- SiBiS3 [P-31m, no. 162]: r2SCAN+rVV10 volume 24.4 Å³ per atom
- Al3BP4 [P-4m2, no. 115]: GFN1-xTB (tight binding) volume 19.0 Å³ per atom
- Ba2SrMn2O8 (barium strontium manganese oxide) [R-3m, no. 166], +0.75% biaxial strain parallel to (0001): HSE06 volume 15.3 Å³ per atom
- KTlCu4Nb2S8 [Pm, no. 6], +2% biaxial strain parallel to (100): MACE-MPA-0 (machine-learned potential) volume 25.3 Å³ per atom
- ordered In0.75Al0.25Bi [Pm, no. 6]: r²SCAN volume 36.9 Å³ per atom
- CsLaSe2O8 [P-3m1, no. 164]: r²SCAN volume 21.7 Å³ per atom
- PbCr2I6 (lead chromium iodide) [C2/m, no. 12]: r2SCAN+rVV10 volume 36.3 Å³ per atom
- beta-PbO2 [P42/mnm], +2.4% biaxial strain in the (100) plane: PBEsol volume 14.3 Å³ per atom [measured: unstrained PbO2 (P42/mnm): volume = 13.88 Å³/atom (diffraction)]
- CsK2I3 (cesium potassium iodide) [P-3m1, no. 164]: PBEsol0 volume 47.1 Å³ per atom
- CsTaF3 (cesium tantalum fluoride) [Pm-3m, no. 221]: SevenNet-l3i5 (machine-learned potential) volume 16.7 Å³ per atom
- TiMoReS6 (titanium molybdenum rhenium sulfide) [Cm, no. 8], at p = 1.5 GPa: HSE06+D3(BJ) volume 16.3 Å³ per atom
- SnSe2 (tin selenide) [I-42d, no. 122], -1.5% strain applied along the [110] axis: PBEsol (remark: doubtful: it relaxed to a cell whose proportions differ from the given one's by over 8%) volume 29.9 Å³ per atom [measured: unstrained SnSe2 (P-3m1): volume = 25.73 Å³/atom (diffraction)]
- Hf-In compound Hf8In [I4/mmm, no. 139]: HSE06 volume 22.6 Å³ per atom
- Re-Fe-Pd compound ReFePd [P3m1, no. 156]: PET-OMat-S (machine-learned potential) (remark: not the ground state) volume 13.5 Å³ per atom
- Hf2TiTe6 (hafnium titanium telluride) [P-3m1, no. 164]: HSE06+D3(BJ) volume 26.8 Å³ per atom
- wurtzite InAs, +1% strain applied along the [11-20] axis: r²SCAN volume 28.6 Å³ per atom [measured: unstrained InAs (F-43m): volume = 27.79 Å³/atom (diffraction)]
- TaTiVN3 (tantalum titanium vanadium nitride) [P-6, no. 174]: BEEF-vdW volume 10.6 Å³ per atom
- Sc-Zr-Ru-Fe compound ScZrRuFe [F-43m, no. 216], -0.75% biaxial strain parallel to (001): HSE06 volume 15.9 Å³ per atom
- TlGa3O4Cl4 [Fmm2, no. 42]: r2SCAN+D4 volume 17.3 Å³ per atom
- LuIn2Ga2N5 (lutetium indium gallium nitride) [Imm2, no. 44]: LDA volume 13.6 Å³ per atom
- NbCo4Al [F-43m], +0.75% uniaxial strain along [001]: PBEsol volume 11.8 Å³ per atom
- ordered Sr0.5Ca0.5O [I41/amd, no. 141]: vdW-DF-C09 volume 15.2 Å³ per atom
- YInSe3 [Cm]: r2SCAN+D3(BJ)-ATM volume 28.9 Å³ per atom
- Na2AlGaTe4 (sodium aluminum gallium telluride) [I-42m, no. 121]: SevenNet-l3i5+D3(BJ) (machine-learned potential) volume 27.2 Å³ per atom
- MgHf3N4 (magnesium hafnium nitride) [Pm-3m, no. 221]: BEEF-vdW volume 11.4 Å³ per atom
- Zr2GeC [R3m, no. 160]: r2SCAN-L volume 16.6 Å³ per atom
- Ni3Cu2Ga [P2/m]: r²SCAN volume 11.2 Å³ per atom
- ordered ZnS0.5Se0.5 [R3m, no. 160]: AM05 volume 21.0 Å³ per atom
- Cs4Na3LiSe4 (cesium sodium lithium selenide) [I-42m, no. 121]: PBEsol volume 31.5 Å³ per atom
- HfS3 (hafnium sulfide) [P21/m, no. 11], +3% strain applied along the [100] axis: optB88-vdW volume 21.1 Å³ per atom
- LaAlSeS [Pm, no. 6]: TM volume 23.2 Å³ per atom
- Ta-Pt-Cu-Zn compound TaPtCuZn [F-43m, no. 216]: r²SCAN volume 14.6 Å³ per atom